Simulation summary

Q: What does PBEsol give for AlN:Be,O (rock salt, Be cation fraction 4.17%, O anion fraction 4.17%) (stress-free, one quasi-random Al46Be2N46O2 cell) (remark: not checked against measurements)?
A: The cell parameter a is 4.038 Å.

Q: What does PBEsol give for B-doped layered hexagonal GaN (25% of cation sites, layers held flat) (stress-free, one quasi-random Ga36B12N48 cell) (remark: not checked against measurements)?
A: The cell parameter a is 3.064 Å and the lattice parameter c is 5.236 Å.

Q: What does r2SCAN give for Ga-doped layered hexagonal Al0.67Sc0.33N (25% of cation sites, layers held flat) (stress-free, one quasi-random Al20Sc16Ga12N48 cell)?
A: The cell parameter a is 3.442 Å and the lattice parameter c is 4.389 Å.

Task: estimate the LDA result for polar orthorhombic (Pca21) Hf0.5Zr0.5O2 with Ge on 6.25% of the cation sites ((001) film at +1% biaxial strain, one quasi-random Hf15Zr15Ge2O64 cell) (remark: not checked against measurements).
Answer: cell parameter a 5.266 Å, lattice constant b 5.027 Å and lattice parameter c 4.971 Å

Task: estimate the LDA result for sphalerite-structure AlN:B (12.5 at.% of cations) (stress-free, one quasi-random Al42B6N48 cell) (remark: not checked against measurements).
Answer: cell parameter a 4.252 Å

Task: estimate the r2SCAN+rVV10 result for polar orthorhombic (Pca21) Hf0.5Zr0.5O2 with Ba on 6.25% of the cation sites and compensating vacancies on 3.12% of the O sites (stress-free, one quasi-random Hf15Zr15Ba2O62 cell) (remark: not checked against measurements).
Answer: cell parameter a 5.297 Å, lattice constant b 5.035 Å and lattice parameter c 5.122 Å

Q: What does r2SCAN give for (Mg, Ti) co-doped layered hexagonal Al0.67Sc0.33N with 2.08% Mg and 2.08% Ti on the cation sites, layers held flat (stress-free, one quasi-random Al30Sc16TiMgN48 cell) (remark: not checked against measurements)?
A: The cell parameter a is 3.443 Å and the lattice parameter c is 4.292 Å.

Q: What does PBEsol give for polar orthorhombic (Pca21) Hf0.5Zr0.5O2 with Cd on 6.25% of the cation sites and compensating vacancies on 3.12% of the O sites (stress-free, one quasi-random Hf15Zr15Cd2O62 cell) (remark: not checked against measurements)?
A: The cell parameter a is 5.244 Å, the lattice constant b is 5.033 Å and the lattice parameter c is 5.095 Å.

Task: estimate the LDA result for anatase-phase TiO2 in which 1 Sc and 1 P replace Ti atoms in a cell of 8 formula units (lowest arrangement found, stress-free, space group Cm, the ideal anatase cell's axes a ≤ b) (remark: not checked against measurements).
Answer: lattice parameter along the a axis 3.580 Å, lattice parameter b 3.722 Å, c 9.881 Å and formula-unit volume 32.92 Å^3

Task: estimate the r2SCAN result for BN (space group F-43m).
Answer: unit-cell edge length a 3.610 Å
When BN (F-43m) is measured, a = 3.615 Å (zincblende, 298 K).

Q: What does LDA give for layered hexagonal phase of Zn0.67Mg0.33O with yttrium on 4.17% of the cation sites and a compensating cation-vacancy concentration of 2.08% of those sites, constrained to stay flat (stress-free, one quasi-random Zn29Mg16Y2O48 cell) (remark: not checked against measurements)?
A: The cell parameter a is 3.429 Å and the lattice parameter c is 4.320 Å.

Task: estimate the r2SCAN result for Y3WB7 (space group Cmcm) (axes a < c < b).
Answer: unit-cell edge length a 3.468 Å, lattice parameter b 15.998 Å and c 9.484 Å
Experiment gives Y3WB7 (Cmcm) a = 3.467, b = 15.952, c = 9.475 Å (diffraction, on the paper's own axes).

Task: estimate the LDA result for Y-doped layered hexagonal GaN (8.33% of cation sites, layers held flat) (stress-free, one quasi-random Ga44Y4N48 cell) (remark: not checked against measurements).
Answer: cell parameter a 3.341 Å and lattice parameter c 4.661 Å

Q: What does LDA give for polar orthorhombic (Pca21) ZrO2 with Ti on 6.25% of the cation sites ((111) film at +2% biaxial strain, one quasi-random Zr30Ti2O64 cell) (remark: not checked against measurements)?
A: The cell parameter a is 5.255 Å, the lattice constant b is 5.032 Å and the lattice parameter c is 5.040 Å.

Task: estimate the PBEsol result for LiIr3 (space group Imm2) (axes a < c < b).
Answer: unit-cell edge length a 2.666 Å, lattice parameter b 8.668 Å and c 4.654 Å
In experiments on it, a = 2.673, b = 8.695, c = 4.67 Å (diffraction, on the paper's own axes).

Q: What does r2SCAN give for Cr-doped wurtzite AlN with Cr on 25% of cation sites (stress-free, one quasi-random Al36Cr12N48 cell) (remark: not checked against measurements)?
A: The cell parameter a is 3.160 Å and the lattice parameter c is 4.933 Å.